formula & symmetry & case & theory & volume [Å³ per atom] & lab value \\
\hline
tetragonal Al$_{4}$PAs$_{3}$ & P$\bar{4}$m2, No. 115 & +3% biaxial strain in the (001) plane & PBEsol & 22.9 & - \\
monoclinic Cu$_{2}$CdGeSe$_{3}$Te & Cm, No. 8 & -1% uniaxial strain along [010] & PBEsol & 23.8 & - \\
monoclinic LaSc$_{3}$Se$_{4}$O$_{4}$ & C2, No. 5 & - & HSE06 & 16.9 & - \\
monoclinic Pt$_{2}$Ag$_{5}$ & C2/m, No. 12 & - & HSEsol+SOC & 16.1 & - \\
orthorhombic Al$_{3}$GaSi$_{2}$O$_{10}$ & Pnn2, No. 34 & - & r2SCAN & 10.9 & - \\
tetragonal TiNiPd$_{2}$ & P4/mmm, No. 123 & - & optB86b-vdW & 13.7 & - \\
monoclinic Ba$_{2}$LaBiO$_{6}$ & C2/m, No. 12 & -3% uniaxial strain along [010] & PBEsol & 16.5 & - \\
rhombohedral Ge$_{3}$N$_{2}$ & R$\bar{3}$m, No. 166 & - & PBEsol & 12.4 & - \\
tetragonal Ba$_{2}$HfS$_{2}$Se$_{2}$ & I4/mmm, No. 139 & -1.2% biaxial strain in the (001) plane & SG4 & 27.2 & - \\
CaAg4P2 & Cmmm & -1.6% biaxial strain in the (001) plane & PET-MAD-S 1.6 (machine-learned potential) & 18.2 & - \\
orthorhombic BeZn$_{3}$SeS$_{3}$ & Pmm2, No. 25 & - & HSE06 & 19.2 & - \\
Al4SiC4 & P63mc & - & AM05 & 11.2 & volume 11.20 Å³/atom (298 K, diffraction) \\